Calculated properties

With r2SCAN, we obtain for PrPd2Cu3 (Imm2) a volume of 16.4 Å³ per atom.
With r2SCAN, we obtain for tetragonal Ga4Ti2Y (I4/mmm) an energy of formation of -0.61 eV per atom.
Experimentally, PdSe2 (Pbca) has a volume of 21.20 Å³/atom (diffraction). With r2SCANh, we obtain for verbeekite (PdSe2) a volume of 21.1 Å³ per atom.
With an independent-particle absorption spectrum (r2SCAN, shifted to HSE06's gap), we obtain for chalcopyrite MgGeAs2 (gap: HSE06, wavelength: 589, thickness: 500) a calculated height of the onset of absorption above the band gap of 0.21 eV, a refractive index at 589 nm of 3.91 and a birefringence at 589 nm of 0.184.